## Sc3S in Cmcm
DFT (LDA) results
cell volume per atom: 18 Å³ per atom

## ordered Ga0.75Al0.25N in #160, uniaxial strain ε = -1.6% along [11-20]
hybrid DFT (HSE06) results
cell volume per atom: 11 Å³ per atom

## Li6PO5Cl in F-43m
DFT (r2SCAN) results
cell volume per atom: 11 Å³ per atom

## Zr2Ta3Ir in R-3m
DFT-PBEsol results
cell volume per atom: 19 Å³ per atom

## TiMo2RuN4 in #164
hybrid DFT (HSE06) results
cell volume per atom: 10 Å³ per atom

## TiS2 in P42/mnm
DFT-PBEsol results
cell volume per atom: 19 Å³ per atom
experiment: TiS2 (C2/m): volume 39.12 Å³/atom (diffraction)

## CaNiGeSi2 in I4mm
DFT-PBEsol results
cell volume per atom: 16 Å³ per atom

## HP-Bi2O3, -0.8% (10-10) biaxial strain
DFT (LDA) results
cell volume per atom: 15 Å³ per atom
experiment: unstrained Bi2O3 (P-421c): volume 16.91 Å³/atom (diffraction)